{"compound": "Ti2NbGe6", "space_group": "C222", "method": "PBE", "volume [A^3/atom]": 16.2}
{"compound": "MgCd2ZnS4", "space_group": "P3m1", "method": "PBEsol", "calculated direct gap E_g,dir [eV]": 1.468}
{"compound": "AsSbSeTe2", "space_group": "Cm", "method": "PBE+D3(BJ)", "remark": "doubtful: the gap is so narrow that the bands may be crossed or inverted", "calculated direct gap E_g,dir [eV]": 0.150}
{"compound": "InVN2Cl2", "space_group": "Cm", "system": "(100) plane strained biaxially by -1%", "method": "PBE+D3(BJ)", "volume [A^3/atom]": 18.5}
{"compound": "Al4P3As", "space_group": "Amm2", "method": "GFN1-xTB (tight binding)", "lowest q = 0 optical phonon frequency ν_opt (minus sign if imaginary) [cm^-1]": 69.51}
{"compound": "B2 NiZn", "method": "PBE", "DOS near E_F (about ±0.2 eV) [states/eV per atom]": 0.604, "mean Fermi speed [10⁵ m/s]": 4.396, "elastic stiffness constant C11 [GPa]": 137.0, "elastic stiffness constant C12 [GPa]": 150.7, "elastic stiffness constant C44 [GPa]": 104.5}
{"compound": "ScPb2NbO6", "space_group": "Pmm2", "method": "LDA", "remark": "doubtful", "hole effective mass m_h* harmonically averaged over directions [mₑ]": 0.586}
{"compound": "SnGe3Se4", "space_group": "Cm", "method": "PBE", "remark": "doubtful: it includes the strain energy of another functional's geometry", "E − E(Pm ordering) [meV atom⁻¹]": -2.660}
{"compound": "Ga5B2N7", "space_group": "R3m", "method": "r2SCAN", "hole effective mass m_h* harmonically averaged over directions [mₑ]": 0.497}
{"compound": "Sr3ZrTi2O9", "space_group": "P4/mmm", "method": "PBEsol", "volume [A^3/atom]": 12.6}
{"compound": "RuCo2NiSi8", "space_group": "P2/m", "system": "(100) plane strained biaxially by -1.2%", "method": "WC", "DOS near E_F (about ±0.4 eV) [states/eV per atom]": 0.359}
{"compound": "ZrCo6Ge4Si2", "space_group": "P-6m2", "method": "AM05", "DOS near E_F (about ±0.4 eV) [states/eV per atom]": 0.705}
{"compound": "ScCoO3", "space_group": "P4mm", "system": "at 3 GPa", "method": "PBEsol", "net spin moment [μ_B/atom]": 0.36}
{"compound": "TaSiC2", "space_group": "P63mc", "method": "PBE", "formation energy [eV atom⁻¹]": 0.00}
{"compound": "half-Heusler MgCuSb", "space_group": "F-43m", "system": "(001) plane strained biaxially by -1.5%", "method": "AM05", "lowest q = 0 optical phonon frequency ν_opt (minus sign if imaginary) [cm^-1]": 169.0}
{"compound": "Sr3CaSe4", "space_group": "Cmmm", "system": "under biaxial strain of -2.4% in the (001) plane, other dimensions fixed", "method": "PET-OMAD-S+D3(BJ) (machine-learned potential)", "lowest q = 0 optical phonon frequency ν_opt (minus sign if imaginary) [cm^-1]": 61.09}
{"compound": "MnS", "space_group": "Fm-3m", "method": "PET-OMat-S (machine-learned potential)", "remark": "not the ground state", "volume [A^3/atom]": 15.4, "experiment": "volume = 17.82 Å³/atom (diffraction)"}
{"compound": "AuCu3-type LaPd3", "method": "MACE-MPA-0 (machine-learned potential)", "formation energy [eV atom⁻¹]": -0.81}
{"compound": "Li2TaNbO6", "space_group": "P4/mmm", "method": "LDA", "calculated direct gap E_g,dir [eV]": 1.929}
{"compound": "Ba3ZrSn2O9", "space_group": "P4/mmm", "method": "r2SCAN", "crystallographic density D_x [g/cm^3]": 6.801, "⟨d_NN⟩ [angstrom]": 2.242, "lattice constant a [angstrom]": 4.168, "unit cell dimension c [angstrom]": 12.43, "Sn-site bond length averaged over the 5 nearest neighbours [angstrom]": 2.073}
{"compound": "AuCuO4", "space_group": "Amm2", "system": "at p = 4 GPa", "method": "vdW-DF-C09", "volume [A^3/atom]": 10.1}
{"compound": "L10 VIr", "system": "(001) plane strained biaxially by +1.5%", "method": "PBE", "remark": "without LO-TO splitting", "maximum zone-center phonon frequency (no LO-TO splitting) [cm^-1]": 223}
{"compound": "HfZrN2", "space_group": "P4/mmm", "system": "ε = -1.5% along [110], all other strain components zero", "method": "LDA", "DOS near E_F (about ±0.2 eV) [states/eV per atom]": 0.313, "mean Fermi speed [10⁵ m/s]": 9.963}
{"compound": "In3Ga2Al3N8", "space_group": "P3m1", "system": "uniaxial strain ε = -1.2% along [11-20]", "method": "PBE", "lattice constant a [angstrom]": 3.311, "unit cell dimension c [angstrom]": 21.76, "crystallographic density D_x [g/cm^3]": 5.485, "⟨d_NN⟩ [angstrom]": 1.973, "shortest Al–neighbor distance in the first coordination shell [angstrom]": 1.879, "distance from Al to its farthest first-shell neighbor [angstrom]": 1.993}